| formula | theory | average volume per atom [A^3/atom] | experiment |
|---|---|---|---|
| 1T-nickel ditelluride | LAK | 26.2 | volume = 22.94 Å³/atom (diffraction) |